Simulation summary

Task: estimate the LDA result for NbRu2Ga (Fm-3m, No. 225) (constrained to the VRu2Ga lattice).
Answer: frequency of the lowest Γ-point optical mode (negative values denote imaginary frequencies) 235.4 cm-1

Q: What does r²SCAN give for ZrAuLi (I4mm)?
A: The elastic constant C44 is 31.80 GPa and the Poisson's ratio from the Hill-averaged bulk and shear moduli is 0.388.

Task: estimate the BEEF-vdW result for calcium trisulfide (P-42_1m, No. 113).
Answer: average volume per atom 21.4 Å³/atom

Q: What does LAK give for Ba2Au3Si (Pmm2, No. 25)?
A: The DOS within ~0.2 eV of EF is 0.512 states/eV per atom.

Task: estimate the HSE06 result for boron nitride (Fmm2, No. 42).
Answer: calculated band-gap energy 4.68 eV
In experiments on BN (hexagonal, P63/mmc), the band gap is 6.4 eV (approximate).

Task: estimate the evGW@r2SCAN result for PtGeTe (P2_13, No. 198).
Answer: calculated band-gap energy 0.85 eV

Q: What does HSE06 give for MgZr2Rh (P4mm, No. 99) (at a pressure of 6 GPa)?
A: The frequency of the lowest Γ-point optical mode (negative values denote imaginary frequencies) is 137.6 cm-1.

Q: What does HSE06 give for Sc2CS (P63/mmc)?
A: The average volume per atom is 15.2 Å³/atom.

Q: What does r²SCAN give for RbNaBe2P2 (P4mm)?
A: The frequency of the lowest Γ-point optical mode (negative values denote imaginary frequencies) is 94.35 cm-1.

Task: estimate the MACE-MPA-0+D3(BJ) (machine-learned potential) result for silver aluminum selenide (P-4m2, No. 115) ((001) plane strained biaxially by +2.4%).
Answer: average volume per atom 24.7 Å³/atom
As measured, unstrained AgAlSe2 (I-42d) has a volume of 23.83 Å³/atom (diffraction).

Task: estimate the GLLB-SC result for SrCaS2 (R-3m, No. 166) ((10-10) plane strained biaxially by +3%).
Answer: calculated direct band gap 5.384 eV

Task: estimate the rVV10 result for CdI2-type tin diselenide ([11-20]–[0001] shear strain: +2.25%) (remark: doubtful: it relaxed to a cell whose proportions differ from the given one's by over 8%; without LO-TO splitting).
Answer: highest Γ-point phonon frequency 221 cm-1

Task: estimate the BLYP result for Lu2NiZnSi2 (Pmm2, No. 25).
Answer: DOS within ~0.2 eV of EF 0.577 states/eV per atom

Q: What does r²SCAN give for CaCd3Ru2Zn6 (R3m, No. 160)?
A: The average volume per atom is 16.6 Å³/atom.

Q: What does HSE06 give for Na2PbHgCl6 (R3, No. 146)?
A: The E_form is -1.32 eV/atom.

Task: estimate the r2SCAN+D3(BJ)-ATM result for KRbH2F4 (I422, No. 97) (remark: without LO-TO splitting).
Answer: highest Γ-point phonon frequency 1377 cm-1